We ran r2SCAN on orthorhombic GaGeP (space group #31) and found that its calculated Eg is 0.8 eV.

When triclinic RuSi4P4 (space group #1) is calculated with an optimally tuned hybrid with spin-orbit coupling, the calculated Eg is 1.8 eV. As measured, it has an optical gap of 1.9 eV (at an unstated temperature, by diffuse reflectance).

When monoclinic Li3SiB3O8 (space group #3) is calculated with r2SCAN, the calculated Eg is 7.2 eV.

We ran HSE06 on stannite Cu2HgSiTe4 (space group #121) and found that its calculated Eg is 0.8 eV.